NiO (P4/nmm) by rev-vdW-DF2 => calculated band gap 0.00 eV [observed: NiO (rock-salt, Fm-3m): band gap = 4.0 eV (approximate, gap for the d states)]
tetragonal Co2P2TiZr (P-4m2) by HSE03 => calculated band gap 1.60 eV
tetragonal tantalum(V) oxide (Ta2O5) (I4/mmm), P = 20 GPa by DFT-PBEsol => a-axis lattice constant 5.299 angstrom, c-axis lattice parameter 7.983 angstrom, crystallographic density Dx 6.547 g/cm^3, average nearest-neighbor distance 1.844 angstrom, shortest bond length from Ta to its first coordination sphere 1.791 angstrom, first-shell Ta bond distance (max.) 1.885 angstrom [observed: Ta2O5 (phase not stated) at ambient pressure: density = 8.2 g/cm³ (printed as specific gravity)]
SbTaP2I2 (P-6m2) by DFT-r2SCAN => near-Fermi-level density of states (DOS, window half-width ≈ 0.2 eV) 0.429 states/eV per atom
CsCl-type TiZn, biaxial ε∥ = +0.8%, (001) plane by DFT-PBEsol (remark: without LO-TO splitting) => top zone-centre optical mode 230 cm^-1
trigonal OPtTe (P3m1) by r2SCAN+rVV10 => V/N 16.5 Å3/atom
hexagonal ordered Si0.25Ge0.75 (P-6m2), ε_[1-100] = -1%, uniaxial by B3PW91 => calculated minimum direct band gap 1.379 eV
orthorhombic Br3ClO10Pb6W2 (Amm2), ε_[001] = +1%, uniaxial by PET-OMat-S (machine-learned potential) => V/N 20.2 Å3/atom
ordered W0.5Mo0.5S2, two-dimensional crystal by DFT-r2SCAN => CBM depth below vacuum 4.23 eV
monoclinic AuSb4 (C2/c) by TPSS => near-Fermi-level density of states (DOS, window half-width ≈ 0.2 eV) 0.496 states/eV per atom
TiP-type zirconium monophosphide by RPBE => V/N 19.0 Å3/atom [observed: ZrP (Fm-3m): volume = 18.30 Å³/atom (diffraction)]
monoclinic AlInN10Sc8 (P2/m) by DFT (LDA) => calculated band gap 0.23 eV